Simulation summary

According to EAM (force field), Ag3Pt (Pm-3m, no. 221) has an atomic volume of 15.9 Å³/atom.
According to HISS, K2Na2Te4Ti (C222, no. 21) ((100) in-plane biaxial strain of +1%) has an atomic volume of 42.8 Å³/atom.
According to DFT-HSE06, BiCuS4Zr (Imma, no. 74) (pressure: 0.5 GPa) has an atomic volume of 22.4 Å³/atom.
According to DFT-HSE06, Ga2O3 (Pbcn, no. 60) ((010) in-plane biaxial strain of +0.5%) has an atomic volume of 9.4 Å³/atom. When unstrained Ga2O3 (C2/m) is measured, the volume is 10.44 Å³/atom (273 K, diffraction).
At the HISS level, Pb3Ge2Sn (Imm2) shows an atomic volume of 33.1 Å³/atom.
At the AM05 level, rock-salt InSe (Fm-3m, no. 225) shows an atomic volume of 24.8 Å³/atom.
According to DFT-PBEsol, AsGaInSb (Pmm2, no. 25) has an atomic volume of 28.3 Å³/atom.
According to PET-OMAD-S (machine-learned potential), Be2Li3NaS4 (Cm, no. 8) (pressure: 4 GPa) has an atomic volume of 14.3 Å³/atom.
According to PET-OMat-S (machine-learned potential), In2AlAs2N (Imm2) has an atomic volume of 21.9 Å³/atom.
According to rVV10, HfPt2Se3Te3 (P3m1, no. 156) has an atomic volume of 25.6 Å³/atom.
According to DFT-r2SCAN, CdGaInSe2Te2 (C2, no. 5) ([001] axis strained uniaxially by +1.2%) has an atomic volume of 31.6 Å³/atom.
At the DFT-PBEsol level, Ag2BeSeSnTe3 (P1, no. 1) shows an atomic volume of 27.9 Å³/atom.
According to MACE-MPA-0 (machine-learned potential), CdSe3TeZn3 (Cm, no. 8) ([001] axis strained uniaxially by -1.5%) has an atomic volume of 26.6 Å³/atom.
According to TM, GaHfIr2 (I4/mmm, no. 139) ((001) in-plane biaxial strain of -1.6%) has an atomic volume of 15.1 Å³/atom.
At the DFT-PBEsol level, AlB5P5As (Pm) shows an atomic volume of 13.2 Å³/atom.
According to DFT-r2SCAN, K3Sc2AlSb3H3 (R3) has an atomic volume of 28.2 Å³/atom.